Computed values

## tetragonal barium titanate, (001)-plane biaxial strain: +0.75%
PET-MAD-S 1.6 (machine-learned potential) results
volume: 13.0 Å³/atom
experimental value: unstrained BaTiO3 (P4mm): volume 12.81 Å³/atom (298 K, diffraction)

## lead selenite, sheet
HSE06@PBE results
calculated smallest direct gap: 2.476 eV

## WMoS2Se2 (space group P-6m2)
DFT-LDA results
mean electron effective mass: 0.49 m_e

## D023 MnPd3 (space group I4/mmm)
LAK results
density of states within about 0.2 eV of the Fermi level: 0.602 states/eV per atom
spin polarisation near the Fermi level: -52.54 %
largest spin moment on one atom: 4.199 μB
experimental value: ordered moment 4.1 μB (tetragonal, for Mn, 77 K)

## TiZrHfN3 (space group P3m1), (0001)-plane biaxial strain: +1.5%
PET-OMAD-S (machine-learned potential) results
energy relative to the unstrained cell: 5.547 meV/atom
mean in-plane stress, positive in tension: 5.422 GPa

## Pb4S2SeTe (space group Pm), (100) plane strained biaxially by +2.25%, remaining dimensions unchanged
GGA-PBE results
hole mass (harmonic mean over directions): 0.407 m_e

## CuAu-ordered GaAlAs2 (space group P-4m2)
HSE06@PBE results
calculated smallest direct gap: 1.833 eV

## IrHfCaSrO6 (space group I-4)
GGA-PBE results
density of states within about 0.2 eV of the Fermi level: 0.465 states/eV per atom
spin polarisation near the Fermi level: -41.49 %
largest spin moment on one atom: 0.421 μB

## HgMgSeTe (space group R3m), uniaxial [1-100] strain of -4.5%
r2SCAN meta-GGA results
calculated band gap: 0.47 eV

## ordered CdS0.5Se0.5 (space group P3m1), +1.5% axial strain along [11-20] at fixed cross-section
GGA-PBEsol results
calculated smallest direct gap: 0.589 eV

## MoNb7 (space group Pm-3)
GFN1-xTB (tight binding) results
volume: 19.5 Å³/atom

## cubic perovskite yttrium orthoaluminate
HSEsol results
calculated smallest direct gap: 4.961 eV

## L10 ZnPt, P = 6 GPa
GGA-PBE results
remark: without LO-TO splitting
highest zone-center phonon frequency: 207 cm-1

## CaF2 (space group Fm-3m), +6.75% shear strain between [001] and [110]
r2SCAN meta-GGA results
static dielectric constant: 7.3
experimental value: unstrained CaF2 (Fm-3m): static permittivity 6.85 (at audio frequency)

## Ti2MnO4 (space group Fd-3m), uniaxial [110] strain of +1%
GGA-PBEsol results
density: 4.693 g/cm³
mean distance to the nearest neighbour: 1.994 Å
shortest distance from Mn to its first shell of neighbours: 1.976 Å
longest distance from Mn to its first shell of neighbours: 1.977 Å
mean transverse strain: -0.377 %
experimental value: unstrained Ti2MnO4 (spinel, Fd-3m): density 4.37 g/cm³ (pycnometry)

## MoReO6 (space group P4/mbm)
GGA-PBEsol results
formation energy: -1.82 eV/atom

## HfSSe (space group P3m1), (0001)-plane biaxial strain: -0.5%
GW (G0W0 from LDA) results
calculated band gap: 1.03 eV

## ThGeSe (space group I4/mmm)
AM05 results
formation energy: -1.30 eV/atom

## 1T-hafnium disulfide (space group P-3m1), strained +2.25% in shear between [1-100] and [0001]
GW (G0W0 from PBE) results
calculated band gap: 1.78 eV
experimental value: HfS2 (P-3m1): band gap 1.96 eV (n-type)

## GeBi2S2Te2, sheet
r2SCAN meta-GGA results
remark: doubtful
ionization energy: 5.79 eV

## ordered ZnTe0.75S0.25 (space group P-43m), (001)-plane biaxial strain: -1.6%
GGA-PBEsol results
lowest optical phonon at the zone centre (negative if imaginary): 52.03 cm⁻¹

## TiHfSr2O6 (space group Amm2)
GGA-PBEsol results
lattice constant a: 7.920 Å
lattice constant b: 5.695 Å
lattice constant c: 5.738 Å
density: 6.385 g/cm³
mean distance to the nearest neighbour: 2.072 Å
shortest distance from Sr to its first shell of neighbours: 2.645 Å

## In2Pd3Ni3 (space group R3m), P = 3 GPa
r2SCAN meta-GGA results
volume: 14.2 Å³/atom

## Al5In2As7 (space group I-4m2)
PET-MAD-S 1.6 (machine-learned potential) results
elastic constant C44: 45.69 GPa